Simulation summary

Pt₃TeS₂Se₃, 2D slab by PBEsol -> VBM depth below vacuum 5.70 eV
ordered Hf₀.₅Zr₀.₅Se₂ (100) surface [I-4m2, no. 119], 5.3 Å film by PBEsol -> VBM depth below vacuum 5.84 eV
2H-ScCuO₂ (11-20) surface, 4.8 Å film by PBEsol -> VBM depth below vacuum 4.16 eV
PbSnSTe [R3m], (11-20) surface, 6.5 Å film by LDA -> VBM depth below vacuum 4.62 eV
gallium sulfide GaS [R3m, no. 160], 2D slab, 4 layers by PBE+D3 (remark: doubtful) -> VBM depth below vacuum 5.55 eV; vs lab value: GaS (P63/mmc): ionisation energy 6.5 eV
tantalum oxide Ta₂O₅ [Cmmm, no. 65], (010) slab, 19.7 Å film by PBEsol -> VBM depth below vacuum 5.67 eV
2H-WTe₂, 2D slab, 4 layers by PBE+SOC -> VBM depth below vacuum 4.41 eV
ordered In₀.₅Ga₀.₅Sb (11-20) surface [P3m1, no. 156], 6.8 Å film by LDA -> VBM depth below vacuum 4.98 eV
β-GaSe [P63/mmc], sheet, 2 layers by LAK -> VBM depth below vacuum 5.80 eV; vs lab value: GaSe (P-6m2): ionisation energy 5.4 eV (ultraviolet photoemission in ultrahigh vacuum)
zinc-blende SnC [F-43m], (110) surface, 10.8 Å film, hydrogen-capped by r²SCAN -> VBM depth below vacuum 4.61 eV
WMoS2Se2 [Cm], sheet, 2 layers by PBE+D3(BJ) (remark: doubtful) -> VBM depth below vacuum 5.14 eV
Ga₂Al₃P₂As₃ (100) surface [Imm2, no. 44], 4.0 Å film by PBEsol -> VBM depth below vacuum 5.45 eV
In₂AlAs₂Sb (11-20) surface [P3m1, no. 156], 8.6 Å film by HSE06 -> VBM depth below vacuum 5.33 eV
ordered Ga₀.₅Al₀.₅Sb (11-20) surface [P3m1, no. 156], 4.4 Å film by PBE0@PBE -> VBM depth below vacuum 5.90 eV
BaSrF₂Cl₂ (110) surface [Imma, no. 74], 4.3 Å film by revTPSS -> VBM depth below vacuum 7.55 eV
gallium phosphide GaP, (110) slab, 9.7 Å film by PBE+D3 -> VBM depth below vacuum 5.17 eV; vs lab value: ionisation energy 5.95 eV ((110) face)